DFT results

| formula | symmetry | system | theory | result | lab value |
|---|---|---|---|---|---|
| Ta2NbSi6 | C222 | - | MACE-MPA-0 (machine-learned potential) | arithmetic mean of the Voigt and Reuss shear moduli 154.3 GPa; Hill-averaged Young's modulus 383.1 GPa; Poisson's ratio (Voigt–Reuss–Hill average) 0.241; longitudinal sound velocity v_l (polycrystalline) 7.557 km/s; polycrystalline shear wave velocity 4.415 km/s; elastic Debye temperature θ_D 597.5 K | - |
| VPdTe2S2 | P2/m | - | PET-OMat-S (machine-learned potential) | arithmetic mean of the Voigt and Reuss shear moduli 21.30 GPa; Hill-averaged Young's modulus 52.67 GPa; Poisson's ratio (Voigt–Reuss–Hill average) 0.236; longitudinal sound velocity v_l (polycrystalline) 3.243 km/s; polycrystalline shear wave velocity 1.906 km/s; elastic Debye temperature θ_D 222.8 K | - |
| LiYNCl | R3m | - | PET-OMat-S+D3(BJ) (machine-learned potential) | arithmetic mean of the Voigt and Reuss shear moduli 27.94 GPa; Hill-averaged Young's modulus 72.36 GPa; single-crystal elastic constant C11 131.2 GPa; single-crystal elastic constant C12 65.26 GPa; single-crystal elastic constant C13 20.80 GPa; single-crystal elastic constant C33 83.59 GPa | - |
| MgS | Fm-3m | on the lattice of MgSe | r2SCAN | arithmetic mean of the Voigt and Reuss shear moduli 33.47 GPa; Hill-averaged Young's modulus 78.90 GPa; single-crystal elastic constant C11 64.41 GPa; single-crystal elastic constant C12 29.15 GPa; single-crystal elastic constant C44 51.34 GPa | - |
| ZnSiPAs | P3m1 | - | PBEsol | arithmetic mean of the Voigt and Reuss shear moduli 35.92 GPa; Hill-averaged Young's modulus 92.84 GPa; single-crystal elastic constant C11 129.9 GPa; single-crystal elastic constant C12 67.75 GPa; single-crystal elastic constant C13 28.89 GPa; single-crystal elastic constant C33 159.8 GPa | - |
| Ru3Co2Ni | P4/mmm | - | SevenNet-l3i5 (machine-learned potential) | arithmetic mean of the Voigt and Reuss shear moduli 57.81 GPa; Hill-averaged Young's modulus 159.7 GPa; single-crystal elastic constant C11 221.3 GPa; single-crystal elastic constant C12 214.0 GPa; single-crystal elastic constant C13 257.9 GPa; single-crystal elastic constant C33 374.5 GPa | - |
| zinc-blende SnC | - | - | PET-OMat-S (machine-learned potential) | arithmetic mean of the Voigt and Reuss shear moduli 87.62 GPa; Hill-averaged Young's modulus 211.0 GPa; single-crystal elastic constant C11 198.3 GPa; single-crystal elastic constant C12 78.99 GPa; single-crystal elastic constant C44 113.4 GPa; Poisson's ratio (Voigt–Reuss–Hill average) 0.204 | - |
| ε-CoSi | - | - | PBE | arithmetic mean of the Voigt and Reuss shear moduli 117.0 GPa; Hill-averaged Young's modulus 298.0 GPa; single-crystal elastic constant C11 368.0 GPa; single-crystal elastic constant C12 145.5 GPa; single-crystal elastic constant C44 120.9 GPa | C11 = 345.3 GPa (single crystal, 300 K), C12 = 133.2 GPa (single crystal, 6.5 K, sound velocities), C44 = 115.9 GPa (single crystal, 300 K) |
| Cd4Mg2S3Se3 | P-3m1 | - | MACE-MPA-0 (machine-learned potential) | arithmetic mean of the Voigt and Reuss shear moduli 27.93 GPa; Hill-averaged Young's modulus 73.06 GPa; single-crystal elastic constant C11 102.4 GPa; single-crystal elastic constant C12 44.73 GPa; single-crystal elastic constant C13 42.94 GPa; single-crystal elastic constant C33 104.0 GPa | - |
| ZrS2 | P-3m1 | - | PBE+D3(BJ) | arithmetic mean of the Voigt and Reuss shear moduli 27.73 GPa; Hill-averaged Young's modulus 67.35 GPa; single-crystal elastic constant C11 136.9 GPa; single-crystal elastic constant C12 26.47 GPa; single-crystal elastic constant C13 8.82 GPa | - |
| LaBiAl2O6 | P4/mmm | - | MACE-MPA-0 (machine-learned potential) | arithmetic mean of the Voigt and Reuss shear moduli 113.7 GPa; Hill-averaged Young's modulus 286.1 GPa; single-crystal elastic constant C11 316.0 GPa; single-crystal elastic constant C12 137.0 GPa; single-crystal elastic constant C13 137.7 GPa; single-crystal elastic constant C33 316.4 GPa | - |
| ordered CdSnSe0.5Te1.5 | P4/mmm | - | MACE-MPA-0 (machine-learned potential) | arithmetic mean of the Voigt and Reuss shear moduli 19.36 GPa; Hill-averaged Young's modulus 50.04 GPa; single-crystal elastic constant C11 66.19 GPa; single-crystal elastic constant C12 34.17 GPa; single-crystal elastic constant C13 21.22 GPa; single-crystal elastic constant C33 76.15 GPa | - |